| compound | symmetry | case | method | remark | result | lab value |
|---|---|---|---|---|---|---|
| trigonal AuInPdSn | P3m1, No. 156 | - | r²SCAN | - | DOS near E$_F$ (about ±0.2 eV) 0.492 states/eV per atom; average v$_F$ 8.156 10⁵ m/s | - |
| hcp La | P63/mmc | -1.5% biaxial strain in the (10-10) plane | PBEsol+SOC | - | DOS near E$_F$ (about ±0.2 eV) 1.850 states/eV per atom | - |
| trigonal Au$_2$CuIn | P3m1, No. 156 | keeping the Au$_2$AgIn lattice | LDA | doubtful | DOS near E$_F$ (about ±0.2 eV) 0.262 states/eV per atom | - |
| breithauptite (NiSb) | P63/mmc | -3% uniaxial strain along [0001] | WC | - | DOS near E$_F$ (about ±0.2 eV) 0.543 states/eV per atom; average v$_F$ 5.881 10⁵ m/s | - |
| fcc Ca | - | applied [001]–[110] shear of +3% | PW91 | - | DOS near E$_F$ (about ±0.2 eV) 1.246 states/eV per atom; orientationally averaged unscreened plasma frequency 4.065 eV; product of resistivity and electron mean free path, averaged over directions 12.62 10⁻¹⁶ Ω m²; energy relative to the unstrained structure 1.629 meV/atom; shear component of the stress tensor 0.443 GPa | - |
| face-centered cubic Au | - | - | WC | - | DOS near E$_F$ (about ±0.2 eV) 0.285 states/eV per atom; average v$_F$ 13.34 10⁵ m/s; orientationally averaged unscreened plasma frequency 8.931 eV; product of resistivity and electron mean free path, averaged over directions 8.360 10⁻¹⁶ Ω m² | plasma energy 8.83 eV (optical constants) |
| hexagonal Be | P6$_3$/mmc, No. 194 | -0.75% biaxial strain parallel to (10$\bar{1}$0) | r²SCAN | - | DOS near E$_F$ (about ±0.2 eV) 0.056 states/eV per atom; orientationally averaged unscreened plasma frequency 5.953 eV; product of resistivity and electron mean free path, averaged over directions 18.88 10⁻¹⁶ Ω m²; energy relative to the unstrained structure 0.994 meV/atom; mean in-plane stress σ$_∥$ (positive = tensile) -2.711 GPa | - |
| C11b HfPd$_2$ | - | - | rSCAN | - | DOS near E$_F$ (about ±0.2 eV) 0.577 states/eV per atom; average v$_F$ 4.464 10⁵ m/s | - |
| diamond cubic Sn | - | - | PBEsol | - | DOS near E$_F$ (about ±0.2 eV) 0.070 states/eV per atom; Hill shear modulus 21.37 GPa; Young's modulus (Voigt–Reuss–Hill average) 54.67 GPa; elastic modulus C$_{11}$ 61.56 GPa; elastic modulus C$_{12}$ 31.18 GPa; elastic modulus C$_{44}$ 26.85 GPa | C11 69 GPa (cubic, single crystal), C12 29 GPa (diamond), C44 32 GPa (inelastic neutron scattering data); Sn (I41/amd): shear modulus 18 GPa; Sn (β, I41/amd): Young's modulus 54 GPa |
| tetragonal In | I4/mmm, No. 139 | +2.4% strain applied along the [100] axis | PBE+D3 | - | DOS near E$_F$ (about ±0.2 eV) 0.454 states/eV per atom; average v$_F$ 14.61 10⁵ m/s; orientationally averaged unscreened plasma frequency 10.44 eV; product of resistivity and electron mean free path, averaged over directions 7.089 10⁻¹⁶ Ω m² | unstrained In (I4/mmm): plasma energy 10.9 eV (unrestricted Drude plus two-Lorentz fit) |
| cubic Nb | Im$\bar{3}$m, No. 229 | - | PBE | - | DOS near E$_F$ (about ±0.2 eV) 1.573 states/eV per atom; average v$_F$ 5.429 10⁵ m/s; orientationally averaged unscreened plasma frequency 8.993 eV; product of resistivity and electron mean free path, averaged over directions 3.995 10⁻¹⁶ Ω m² | plasma energy 7.21 eV (from infrared Drude fit, optical), product of resistivity and mean free path 3.7 10⁻¹⁶ Ω m² (the empirical constant of Goodman and Kuhn) |
| B2 ScCu | Pm-3m | - | AM05 | - | DOS near E$_F$ (about ±0.2 eV) 0.652 states/eV per atom; average v$_F$ 5.009 10⁵ m/s | - |
| rutile-type O$_2$Ru | - | +0.75% strain applied along the [110] axis | LDA | - | DOS near E$_F$ (about ±0.2 eV) 0.581 states/eV per atom; energy relative to the unstrained structure 0.699 meV/atom; applied uniaxial stress (σ > 0 for tension) 3.479 GPa | - |
| tetragonal IrRuSi$_2$ | P4/mmm, No. 123 | - | SCAN | - | DOS near E$_F$ (about ±0.2 eV) 0.548 states/eV per atom; average v$_F$ 4.069 10⁵ m/s | - |
| SiSn | R-3m | - | PBE | - | DOS near E$_F$ (about ±0.2 eV) 0.224 states/eV per atom; average v$_F$ 4.297 10⁵ m/s | - |
| epsilon-H$_2$Ti | - | at 6 GPa | r²SCAN+rVV10 | - | DOS near E$_F$ (about ±0.2 eV) 0.286 states/eV per atom | - |
| cubic LiPbPd$_2$ | Fm$\bar{3}$m, No. 225 | - | PBEsol | - | DOS near E$_F$ (about ±0.2 eV) 0.424 states/eV per atom; average v$_F$ 7.929 10⁵ m/s; elastic modulus C$_{11}$ 104.8 GPa; elastic modulus C$_{12}$ 111.7 GPa; elastic modulus C$_{44}$ 44.55 GPa | - |
| tetragonal Ge$_2$LaNi$_2$ | I4/mmm, No. 139 | - | revPBE | - | DOS near E$_F$ (about ±0.2 eV) 0.786 states/eV per atom | - |
| B2 YZn | Pm$\bar{3}$m, No. 221 | -3% strain applied along the [001] axis | r²SCAN | - | DOS near E$_F$ (about ±0.2 eV) 0.905 states/eV per atom; average v$_F$ 3.665 10⁵ m/s; orientationally averaged unscreened plasma frequency 4.442 eV; in-plane Drude plasma frequency 4.513 eV; Drude plasma energy ħω_p along the c axis 4.298 eV; product of resistivity and electron mean free path, averaged over directions 11.46 10⁻¹⁶ Ω m² | - |
| tetragonal C$_3$NbTaTi | I4mm, No. 107 | - | PBE | - | DOS near E$_F$ (about ±0.2 eV) 0.336 states/eV per atom | - |
| tetragonal Ge$_2$LaPd$_2$ | I4/mmm, No. 139 | - | r²SCAN+SOC | - | DOS near E$_F$ (about ±0.2 eV) 0.507 states/eV per atom | - |
| rock-salt HfN | Fm$\bar{3}$m, No. 225 | +1% strain applied along the [001] axis | r²SCAN | - | DOS near E$_F$ (about ±0.2 eV) 0.300 states/eV per atom; average v$_F$ 11.00 10⁵ m/s; orientationally averaged unscreened plasma frequency 9.294 eV; in-plane Drude plasma frequency 9.345 eV; Drude plasma energy ħω_p along the c axis 9.190 eV; product of resistivity and electron mean free path, averaged over directions 6.589 10⁻¹⁶ Ω m² | HfN (Fm-3m): plasma energy 7.3 eV (film, 295 K, Drude-Lorentz fit to published optical spectra), plasma energy 8.01 eV (film, 295 K, Drude-Lorentz fit to published optical spectra) |
| V | Im-3m | +1% biaxial strain in the (001) plane | r²SCAN | - | DOS near E$_F$ (about ±0.2 eV) 1.684 states/eV per atom; average v$_F$ 4.069 10⁵ m/s; orientationally averaged unscreened plasma frequency 8.102 eV; in-plane Drude plasma frequency 8.039 eV; Drude plasma energy ħω_p along the c axis 8.227 eV; product of resistivity and electron mean free path, averaged over directions 3.580 10⁻¹⁶ Ω m² | unstrained V (Im-3m): plasma energy 5.2 eV, plasma energy 5.29 eV (from infrared Drude fit, optical) |
| Cu | Fm-3m | at 6 GPa | PBE | - | DOS near E$_F$ (about ±0.2 eV) 0.301 states/eV per atom; average v$_F$ 10.85 10⁵ m/s | - |